Computed values

Q: What does PET-MAD-S 1.6 (machine-learned potential) give for Ni3Te2 (P21/m) (+0.5% biaxial strain in the (001) plane)?
A: The volume is 17.3 Å³ per atom.
Experimentally, unstrained Ni3Te2 (P21/m) has a volume of 17.41 Å³/atom (diffraction).